Calculated properties

With r2SCAN-L, we obtain for NbSi (space group Pnma) a formation energy of -0.50 eV atom⁻¹. With PET-OMAD-S (machine-learned potential), we obtain for ordered WNbSi1.5Ge0.5 (space group Pm) a formation energy of -0.25 eV atom⁻¹. With DFT (PBEsol), we obtain for Zr3Pd2PtZn3In3 (space group Imm2) a formation energy of -0.52 eV atom⁻¹. Calculations on RuNi4 (space group R-3m) with MACE-MPA-0 (machine-learned potential) yield a formation energy of 0.11 eV atom⁻¹. Calculations on ordered K0.5Rb0.5ClF (space group Cmcm) with mBEEF yield a formation energy of -2.02 eV atom⁻¹. With MS-B86bl, we obtain for Sr2PdAuN (space group P4/mmm) a formation energy of -0.30 eV atom⁻¹. Calculations on TiGaTa2C4 (space group P2/m) with r2SCAN meta-GGA yield a formation energy of -0.32 eV atom⁻¹. Calculations on ordered W0.5Mo0.5Si0.5Ge1.5 (space group Cm) with LAK (remark: doubtful: it includes the strain energy of another functional's geometry) yield a formation energy of 0.02 eV atom⁻¹. With DFT (PBEsol), we obtain for ordered Ba2GeSe0.5S3.5 (space group P1) a formation energy of -1.50 eV atom⁻¹. With TM, we obtain for TiPH (space group F-43m) a formation energy of -0.11 eV atom⁻¹. Calculations on cubic TiS2 with WC yield a formation energy of -1.45 eV atom⁻¹. Measurements on TiS2 (P-3m1) find a formation enthalpy of -426.9 kJ/mol (powder, combustion calorimetry). With r2SCAN meta-GGA, we obtain for PdNiCuGa (space group I-4m2) a formation energy of -0.34 eV atom⁻¹. With LAK, we obtain for Zr6PtSb2 (space group P-62m) a formation energy of -0.78 eV atom⁻¹. With mBEEF, we obtain for InAu2Sb (space group R-3m) a formation energy of -0.19 eV atom⁻¹. With PET-OMat-S (machine-learned potential), we obtain for Pt3Mg (space group Pm-3m) a formation energy of -0.59 eV atom⁻¹. In experiments on it, the formation enthalpy is -178 kJ/mol (at 298 K, by solution calorimetry). Calculations on Ca3ZnAl3Cd2 (space group P-62m) with DFT-LDA (remark: doubtful: it includes the strain energy of another functional's geometry) yield a formation energy of -0.32 eV atom⁻¹. Calculations on ZnRh3 (space group P-6m2) with HSE06 hybrid DFT (remark: doubtful: it includes the strain energy of another functional's geometry) yield a formation energy of -0.14 eV atom⁻¹. Calculations on TaMo5 (space group Cmmm) with SevenNet-l3i5 (machine-learned potential) yield a formation energy of -0.12 eV atom⁻¹. Calculations on ScTaGa (space group P4/nmm) with TM yield a formation energy of -0.41 eV atom⁻¹. With PET-OMat-S (machine-learned potential), we obtain for W2Ru3Pt3 (space group P-6m2) a formation energy of -0.18 eV atom⁻¹. Calculations on Ti2ZrAl6 (space group P6/mmm) with PET-OMat-S (machine-learned potential) yield a formation energy of -0.34 eV atom⁻¹. With AM05, we obtain for B5N2P2As (space group R3m) (remark: doubtful: it includes the strain energy of another functional's geometry) a formation energy of -0.12 eV atom⁻¹. With DFT-LDA, we obtain for SrMg2PtPb (space group I4mm) (remark: doubtful: it includes the strain energy of another functional's geometry) a formation energy of -0.54 eV atom⁻¹. Calculations on Ag2HfCl6 (space group P-31m) with vdW-DF2 yield a formation energy of -1.49 eV atom⁻¹. With AM05, we obtain for Ti4As5 (space group I4/m) (remark: doubtful: it includes the strain energy of another functional's geometry) a formation energy of -0.75 eV atom⁻¹. Calculations on Pt2NiAl3 (space group R3m) with r2SCAN meta-GGA yield a formation energy of -0.71 eV atom⁻¹. Calculations on Ca4YScSe6 (space group C2/m) with BEEF-vdW yield a formation energy of -1.89 eV atom⁻¹. Calculations on Rb2GeF4Br2 (space group I4/mmm) with PET-MAD-S 1.6+D3(BJ) (machine-learned potential) yield a formation energy of -2.49 eV atom⁻¹. Calculations on Ca4N2ClI (space group R-3m) with r2SCAN meta-GGA yield a formation energy of -1.63 eV atom⁻¹. Calculations on Sc2RuCo (space group Fm-3m) with DFT (PBEsol) yield a formation energy of -0.44 eV atom⁻¹. Calculations on PtNiTe4 (space group C2/m) with r2SCAN+D3(BJ) yield a formation energy of -0.33 eV atom⁻¹. Calculations on BaSr2La (space group P4/mmm) with PET-OMAD-S (machine-learned potential) (remark: doubtful: it relaxed to a cell whose proportions differ from the given one's by over 8%) yield a formation energy of 0.19 eV atom⁻¹.